Simulation summary

Sn2SSe3 (No. 164), +0.5% equibiaxial strain in (0001) / PBE+D3 / volume: 26.1 A^3/atom
orthorhombic In2Ba2O5 / PBEsol / a: 16.59 angstrom / lattice constant b: 6.141 angstrom / unit-cell edge length c: 5.960 angstrom / density: 6.393 g/cm3 / mean NN distance: 2.211 angstrom / minimum nearest-neighbour distance for In: 2.044 angstrom; vs measured: a = 16.754, b = 6.105, c = 5.973 Å (diffraction, on the paper's own axes)
SnGe2N4 (Imma), +1.5% biaxial strain in the (001) plane, other dimensions held / HSE06@PBE / calculated minimum direct band gap: 1.179 eV
Nb3TaC4 (No. 47), uniaxial [001] strain of +3%, laterally clamped / r2SCAN / mean NN distance: 2.239 angstrom / d_min(Nb–first shell): 2.239 angstrom / longest Nb bond length in the first coordination shell: 2.290 angstrom